DFT results

V in Im-3m, at 6 GPa
functional: DFT (LDA)
volume per atom: 12.3 Å^3/atom
expt.: V (Im-3m) at ambient pressure: volume = 13.82 Å³/atom (diffraction)

YBi2O4I in P4/mmm
functional: GW (G₀W₀@PBE)
remark: doubtful: the step to a band edge, which was taken from another method's bands, may not hold here
computed band gap Eg: 2.48 eV

rhombohedral germanium telluride, +1.2% biaxial strain in the (0001) plane
functional: DFT (r2SCAN)
computed minimum direct band gap: 0.822 eV

TiAl3-type Ni3Ta
functional: DFT (r2SCAN)
volume per atom: 12.0 Å^3/atom
expt.: volume = 12.26 Å³/atom (diffraction)

Nb2CGa MAX phase in P63/mmc
functional: SevenNet-l3i5 (machine-learned potential)
ΔEf: -0.55 eV atom⁻¹

δ-titanium hydride in Fm-3m
functional: DFT-PBEsol
remark: doubtful: the cell is unstable against strain in DFT
second-order elastic constant C11: 127.4 GPa
second-order elastic constant C12: 163.4 GPa
second-order elastic constant C44: -14.98 GPa

RuIr in P4/mmm, on the lattice of NbIr
functional: DFT-PBE
lowest zone-center optical phonon frequency (negative if imaginary): 78.80 cm-1

trigonal AlBaGeH in P3m1, at 8 GPa
functional: PBE+D3(BJ)
remark: without LO-TO splitting
highest phonon wavenumber at q = 0 (without LO–TO splitting): 1268 cm-1
expt.: AlBaGeH (P3m1) at ambient pressure: highest zone-centre phonon = 1250 cm⁻¹ (powder, infrared and inelastic neutron scattering)

trigonal Al2As2InP in P3m1, -1.5% uniaxial strain along [1-100]
functional: DFT-PBEsol
E_strain: 1.620 meV per atom
uniaxial tensile stress (negative in compression): -1.438 GPa

InGaN2 in P-4m2, +2.4% uniaxial strain along [001]
functional: GW (G₀W₀@PBE)
computed band gap Eg: 0.83 eV
expt.: In0.5Ga0.5N (alloy, wurtzite, P63mc): band gap = 1.75 eV (film, 295 K, optical absorption)

NiSi2 in Fm-3m, at 20 GPa
functional: DFT-PBEsol
length of lattice vector a: 5.214 Å
density: 5.382 g/cm3
mean nearest-neighbour distance: 2.258 Å
shortest center-to-vertex distance in the Si coordination polyhedron: 2.258 Å
longest Si bond length in the first coordination shell: 2.258 Å
change in cell volume: -9.475 %
expt.: NiSi2 (Fm-3m) at ambient pressure: density = 4.83 g/cm³; NiSi2 (fluorite, Fm-3m) at ambient pressure: a = 5.395 Å

inverse perovskite InLa3N
functional: DFT (r2SCAN)
ΔEf: -1.08 eV atom⁻¹